{"compound": "Ag₂InAlTe₄", "space_group": "I4̄", "system": "point defect Ga(In), 1 out of 5", "method": "hybrid DFT (HSE06)", "computed widest gap near the Fermi level [eV]": 1.570, "computed gap between filled and empty levels [eV]": 1.570}
{"compound": "ScClI₂", "space_group": "C2/m", "system": "point defect S(I), doped with 6.25% sulfur", "method": "SG4", "computed widest gap near the Fermi level [eV]": 1.865, "computed gap between filled and empty levels [eV]": 0.000}
{"compound": "CaY₂O₄", "space_group": "Fd3̄m", "system": "point defect Pb(Y), 1 out of 16", "method": "HSE06+SOC", "computed widest gap near the Fermi level [eV]": 2.838, "computed gap between filled and empty levels [eV]": 1.123, "net spin moment of the cell [μB]": 1.002, "largest spin moment on one atom [μB]": 0.264, "largest orbital moment on one atom, in size [μB]": 0.002}
{"compound": "silver thiophosphate (Ag₃PS₄)", "space_group": "Pmn2₁", "system": "point defect Mg(P), 1 out of 4", "experiment": "undoped Ag3PS4 (Pmn21): optical gap = 2.43 eV (at room temperature, by diffuse reflectance)", "method": "DFT (LDA)", "computed widest gap near the Fermi level [eV]": 0.953, "computed gap between filled and empty levels [eV]": 0.000}
{"compound": "potassium plumbate (K₂PbO₃)", "space_group": "Cmc2₁", "system": "point defect Sc(Pb), 1 out of 6", "method": "hybrid DFT (HSE06)", "computed widest gap near the Fermi level [eV]": 1.657, "computed gap between filled and empty levels [eV]": 1.657, "net spin moment of the cell [μB]": 1, "largest spin moment on one atom [μB]": 0.838}
{"compound": "Hg₃As₂Cl₂", "space_group": "P1̄", "system": "point defect Br(Cl), 1 out of 10", "method": "r²SCAN+D3(BJ)", "computed widest gap near the Fermi level [eV]": 1.087, "computed gap between filled and empty levels [eV]": 1.087}
{"compound": "Cd8Se7Te", "space_group": "Pm", "method": "M08-SO", "computed widest gap near the Fermi level [eV]": 2.787, "computed gap between filled and empty levels [eV]": 2.787}
{"compound": "Nb₂Tl₅S₄Br₉", "space_group": "C2/m", "system": "point defect Pb(Tl) (6-fold site), 1 out of 10", "method": "rev-vdW-DF2", "computed widest gap near the Fermi level [eV]": 1.508, "computed gap between filled and empty levels [eV]": 0.000}
{"compound": "SbTeBr", "space_group": "P3m1", "system": "point defect As(Te), 1 out of 9", "method": "MS1", "computed widest gap near the Fermi level [eV]": 0.865, "computed gap between filled and empty levels [eV]": 0.000}
{"compound": "Li5GaS4", "space_group": "P21/m", "method": "hybrid DFT (HSE06)", "computed widest gap near the Fermi level [eV]": 3.931, "computed gap between filled and empty levels [eV]": 3.931}
{"compound": "In₂GaAlSb₄", "space_group": "P4̄m2", "method": "r²SCAN-L", "computed widest gap near the Fermi level [eV]": 0.307, "computed gap between filled and empty levels [eV]": 0.307}
{"compound": "ordered Sr₀.₇₅Ca₀.₂₅O", "space_group": "Pm3̄m", "system": "point defect S(O) (next to 6 Sr), 1 out of 16", "method": "N12", "computed widest gap near the Fermi level [eV]": 3.212, "computed gap between filled and empty levels [eV]": 3.212}
{"compound": "Cd₄P₇Te", "space_group": "P1", "system": "middle dopant pair", "method": "r²SCAN-L", "computed widest gap near the Fermi level [eV]": 0.690, "computed gap between filled and empty levels [eV]": 0.690}
{"compound": "zinc telluride (ZnTe)", "space_group": "P3̄m1", "experiment": "ZnTe (F-43m): band gap = 2.26 eV (298 K)", "method": "TM", "computed widest gap near the Fermi level [eV]": 1.075, "computed gap between filled and empty levels [eV]": 1.075}
{"compound": "Ag₂CdSiSe₄", "space_group": "I4̄2m", "system": "point defect Cu(Cd), 1 out of 4", "method": "hybrid DFT (HSE06)", "computed widest gap near the Fermi level [eV]": 1.230, "computed gap between filled and empty levels [eV]": 0.000}
{"compound": "MgGeAs2", "space_group": "I-42d", "system": "Ni substituting for Ge, 1 in 8", "method": "hybrid DFT (HSE06)", "computed widest gap near the Fermi level [eV]": 0.709, "computed gap between filled and empty levels [eV]": 0.000}
{"compound": "Cd₂HgSeTe₂", "space_group": "P3m1", "system": "point defect V(Cd)⁰ (next to 4 Se), calculated in a cell of 36 atoms", "method": "TM", "remark": "doubtful: the moment doesn't fit the electron count, so bands are partly filled on this k-mesh", "computed widest gap near the Fermi level [eV]": 0.360, "computed gap between filled and empty levels [eV]": 0.000}
{"compound": "Cs4RbCuO2Se", "space_group": "P4/mmm", "system": "Ba substituting for Rb, 1 in 4", "method": "r²SCANh", "computed widest gap near the Fermi level [eV]": 1.241, "net spin moment of the cell [μB]": 1, "largest spin moment on one atom [μB]": 0.030}
{"compound": "BaSrGeSe₄", "space_group": "P2₁/m", "system": "point defect Te(Se) (site 2 of 3), 1 out of 16", "method": "vdW-DF-C09", "computed widest gap near the Fermi level [eV]": 1.589, "computed gap between filled and empty levels [eV]": 1.589}
{"compound": "Pd₃Zn₂O₈", "space_group": "C2/m", "system": "point defect Pdᵢ⁰, calculated in a cell of 26 atoms", "method": "mBEEF", "computed widest gap near the Fermi level [eV]": 0.412, "computed gap between filled and empty levels [eV]": 0.000}
{"compound": "BiInS₃", "space_group": "Pnma", "experiment": "BiInS3 (Pnma): band gap = 1.3 eV (film, 500 nm, optical absorption)", "method": "hybrid DFT (HSE06)", "computed widest gap near the Fermi level [eV]": 2.263, "computed gap between filled and empty levels [eV]": 2.263}
{"compound": "K₂InBiCl₆", "space_group": "R3", "system": "point defect V(K)⁰ (site 2 of 2), calculated in a cell of 30 atoms", "method": "hybrid DFT (HSE06)", "remark": "doubtful", "computed widest gap near the Fermi level [eV]": 1.161, "net spin moment of the cell [μB]": 0.500, "largest spin moment on one atom [μB]": 0.208}
{"compound": "magnesium cobalt hydride (Mg₂CoH₅)", "space_group": "P4/nmm", "experiment": "band gap = 2.0 eV (empty Mg p-states to valence band edge, X-ray absorption and emission)", "method": "SCAN", "computed widest gap near the Fermi level [eV]": 0.387, "computed gap between filled and empty levels [eV]": 0.387}
{"compound": "In3Al2P5", "space_group": "C2", "system": "Ga substituting for In (site 1 of 2), 16.7% Ga", "experiment": "In3Al2P5 (alloy, P63mc): band gap = 2.23 eV (nanostructure, 300 K, photoluminescence)", "method": "DFT (r2SCAN)", "computed widest gap near the Fermi level [eV]": 1.982, "computed gap between filled and empty levels [eV]": 1.982}